Calculated properties

(010) Ag$_{2}$Ni$_{3}$Sn$_{2}$ surface (Cm), thickness t = 6.0 Å by r²SCAN+rVV10 -> N(E) within ~0.2 eV of E$_{F}$ 0.676 states/eV per atom
double perovskite cesium silver indium bromide (Fm$\bar{3}$m) by r2SCAN -> calculated E$_{g}$ 0.55 eV; vs experimental value: optical gap 2.36 eV (powder, diffuse reflectance)
In6P2SbAs3 (Pm) by r2SCAN -> calculated density 5.313 g/cc, average nearest-neighbor distance ⟨d$_{NN}$⟩ 2.616 Å, unit-cell edge length a 6.104 Å, b lattice parameter 4.323 Å, unit cell dimension c 13.00 Å, conventional unit-cell parameter β 90.02 °
ZrGe$_{2}$SiO$_{8}$ (Cmmm) by PBE (remark: doubtful: it includes the strain energy of another functional's geometry) -> enthalpy of formation -2.19 eV/atom
CrTe (Fm-3m), Fe substituting for Cr, 1 in 16 by PBE -> N(E) within ~0.4 eV of E$_{F}$ 0.555 states/eV per atom, spin polarization P close to the Fermi level 49.19 %, total spin magnetic moment of the cell 62.09 Bohr magnetons, maximum site-projected spin moment 3.691 Bohr magnetons
PtCu$_{5}$ (C2/m) by MEAM (force field) -> cell volume per atom 12.5 A^3/atom
(001) B20 cobalt monosilicide surface (P2$_{1}$3), thickness t = 4.4 Å by PBEsol (remark: doubtful: it includes the strain energy of another functional's geometry) -> surface energy γ 2.38 J/m^2
(001) HfGa$_{2}$ surface (I4$_{1}$/amd), thickness t = 18.9 Å by PBEsol -> N(E) within ~0.2 eV of E$_{F}$ 0.308 states/eV per atom
Al$_{3}$PAs$_{2}$ (Imm2), neutral interstitial lithium atom (Li$_{i}$), 30 atoms/cell by PBEsol+D3(BJ)+SOC -> calculated widest DOS gap near the Fermi level E$_{F}$ 1.238 eV, calculated E$_{gap}$ (HOMO-LUMO) 0.000 eV
thortveitite-type In2Ge2O7 (C2/m), (110) surface, 10.5 Å film by PBEsol -> average nearest-neighbor distance ⟨d$_{NN}$⟩ 1.842 Å, slab thickness d between the centres of the outermost atoms 9.808 Å, closest atom–atom distance 1.764 Å
CaNi$_{4}$PbSi$_{2}$ (P$\bar{6}$m2), platinum-for-nickel substitution (PtNi) (7-fold site), 1 out of 16 by PBE -> N(E) within ~0.4 eV of E$_{F}$ 0.576 states/eV per atom
(0001) LuAl$_{3}$ surface (P6$_{3}$/mmc), thickness t = 9.2 Å by LDA -> workfunction 4.16 eV
(11$\bar{2}$0) aluminum nitride surface, thickness t = 9.3 Å by PBE (remark: doubtful: it includes the strain energy of another functional's geometry) -> surface energy γ 2.26 J/m^2
ZrPtGe$_{2}$ (Pmn2$_{1}$) by PBEsol (remark: doubtful: it includes the strain energy of another functional's geometry) -> enthalpy of formation -0.62 eV/atom
1T-platinum diselenide (P$\bar{3}$m1), freestanding sheet, number of layers: 3 by rev-vdW-DF2 (remark: doubtful: the gap is so narrow that the bands may be crossed or inverted) -> calculated E$_{g}$ 0.12 eV; vs experimental value: PtSe2 (layered 1T, P-3m1): band gap 0.6 eV (few layers, 2 layers, scanning tunneling spectroscopy)
TaSnSe2S2, sheet by PBE -> workfunction 5.29 eV
WMoO4 (Cm), sheet, 1 layer by PBE+D3(BJ) -> cleavage energy E$_{cl}$ 0.46 J/m^2
CdZn3O4 (P-4m2) by PBE -> calculated widest DOS gap near the Fermi level E$_{F}$ 0.239 eV, calculated E$_{gap}$ (HOMO-LUMO) 0.239 eV; vs experimental value: CdZn3O4 (alloy, P63mc): band gap 2.46 eV (film, near-band-edge luminescence)
(11$\bar{2}$0) ordered Sn$_{0.5}$Ge$_{0.5}$ surface (P6$_{3}$mc), H-terminated 8.6 Å slab by PW91 -> surface energy γ relative to the bulk crystal and gas-phase H$_{2}$ 0.308 J/m^2
ordered W$_{0.5}$Mo$_{0.5}$S$_{0.5}$Te$_{1.5}$ (P3m1), phosphorus-for-sulfur substitution (PS), 1 out of 4 by MACE-MPA-0 (machine-learned potential) (remark: doubtful: it includes the strain energy of another functional's geometry) -> energy of substitution 1.05 eV
YScTaNbO$_{8}$ (P2) by TPSS (remark: doubtful) -> hole conductivity effective mass (directional harmonic mean) 2.729 m0
Na$_{2}$LiSbO$_{4}$ (P$\bar{6}$m2), neutral sodium on the lithium site (NaLi), biaxially strained by -1% in the (0001) plane (ordered-cell indices), supercell of 32 atoms, chemical potentials of the pure elements by SevenNet-0 (machine-learned potential) -> E$_{f}$ 0.83 eV
ordered Ge$_{2.5}$Si$_{0.5}$N$_{4}$ (F$\bar{4}$3m), neutral nitrogen vacancy (VN) (next to 3 Ge and 1 Si), 28-atom supercell, referenced to the pure elements by PBEsol -> E$_{f}$ 3.45 eV
galena (lead(II) sulfide) by LDA -> calculated E$_{g}$ 0.17 eV; vs experimental value: band gap 0.41 eV (direct)
(111) copper surface, thickness t = 4.2 Å by PW91 (remark: doubtful: it includes the strain energy of another functional's geometry) -> surface energy γ 1.28 J/m^2; vs experimental value: Cu (Fm-3m): mean surface energy 1.65 J/m² (solid-vapour)
low-temperature covellite (copper monosulfide), (001) face, thickness t = 21.9 Å by PBE -> workfunction 3.76 eV
(010) Mo$_{3}$Al surface (Immm), thickness t = 8.8 Å by r²SCAN+rVV10 -> N(E) within ~0.2 eV of E$_{F}$ 0.805 states/eV per atom
ordered W$_{0.5}$Mo$_{0.5}$ (Cmmm) by RPBE -> N(E) within ~0.2 eV of E$_{F}$ 0.530 states/eV per atom, Fermi-surface average of v$_{F}$ 7.837 10⁵ m/s
(11$\bar{2}$0) ordered AlP$_{0.5}$As$_{0.5}$ surface (R3m), thickness t = 7.9 Å by r2SCAN -> surface energy γ 0.92 J/m^2
LaTe3 (Cmcm), sheet, 1 layer by PBE+D3(BJ) -> average nearest-neighbor distance ⟨d$_{NN}$⟩ 3.172 Å, thickness t measured between outermost atomic centres 9.455 Å, unit-cell edge length a 4.390 Å
InAlO$_{3}$ (R3m) by PBE -> unit-cell edge length a 3.276 Å, unit cell dimension c 18.14 Å, calculated density 5.609 g/cc, average nearest-neighbor distance ⟨d$_{NN}$⟩ 1.957 Å, average distance d$_{avg}$ from Al to the 5 nearest atoms 1.898 Å
(100) IrPtSi$_{2}$ surface (Pmn2$_{1}$), thickness t = 5.3 Å by PET-OMat-S (machine-learned potential) -> surface energy γ 1.77 J/m^2